DFT results

Formula & Symmetry & System & Theory & Remark & Calculated minimum direct band gap [eV] & expt. \\
\hline
3C-silicon carbide & F-43m, No. 216 & - & WC & - & 4.499 & smallest direct gap 6.0 eV (3C, 298 K) \\
rock-salt potassium fluoride & - & - & LDA & - & 5.908 & band gap 10.8 eV \\
AlTe & - & sheet & r²SCAN & - & 2.179 & - \\
Ga4SbAs2P & P-42m & +1% biaxial strain in the (001) plane & GGA-PBEsol & doubtful: the gap is so narrow that the bands may be crossed or inverted & 0.021 & - \\